Computed values

* MAX-phase Mo2GaC, [0001] axis strained uniaxially by -2.4%: DFT-r2SCAN average volume per atom 13.2 Å^3/atom
* CsCl-type SrO: rigid-ion Morse (force field) average volume per atom 14.9 Å^3/atom; vs experimental value: SrO (Fm-3m): volume 14.99 Å³/atom (diffraction)